With MACE-MPA-0+D3(BJ) (machine-learned potential), we obtain for Cs2SeBr6 (Fm-3m) (+2.4% uniaxial strain along [111], other dimensions held) a strain energy of 1.335 meV atom⁻¹ and a uniaxial normal stress (compression negative) of 0.487 GPa.
Calculations on intermetallic Zr2Co2In (P4/mbm) with DFT (PBE) yield a magnetic moment of 0.00 μB/atom.
With DFT (PBEsol), we obtain for ordered Sn0.3125Ge0.6875 (Pmm2) (-0.75% biaxial strain in the (010) plane) a mean density of states in a window of roughly ±0.4 eV centred on EF of 0.069 states/eV per atom, a strain energy of 1.102 meV atom⁻¹ and a mean in-plane stress (negative in compression) of -0.892 GPa.
Calculations on SnPbSeTe (P4/mmm) (-3% biaxial strain in the (001) plane) with SCAN yield a strain energy of 25.85 meV atom⁻¹ and a mean in-plane stress (negative in compression) of -4.783 GPa.
With SevenNet-l3i5 (machine-learned potential), we obtain for Y2MnCoO6 (yttrium manganese cobalt oxide) (P-6m2) (-1% biaxial strain in the (11-20) plane) (remark: not the ground state) an atomic volume of 12.7 Å³/atom.
Calculations on intermetallic PdBi (P63/mmc) with PET-OMat-S (machine-learned potential) yield an atomic volume of 23.3 Å³/atom. As measured, it has a volume of 22.04 Å³/atom (diffraction).
Calculations on Al4ZrC4 (aluminum zirconium carbide) (P-3m1) (-1% uniaxial strain along [1-100]) with DFT (PBE) yield a mean density of states in a window of roughly ±0.4 eV centred on EF of 0.119 states/eV per atom, a strain energy of 1.165 meV atom⁻¹ and a uniaxial normal stress (compression negative) of -3.002 GPa.
With MACE-MPA-0 (machine-learned potential), we obtain for SnSiC2 (P3m1) (-1.2% biaxial strain in the (0001) plane) a strain energy of 4.223 meV atom⁻¹ and a mean in-plane stress (negative in compression) of -4.254 GPa.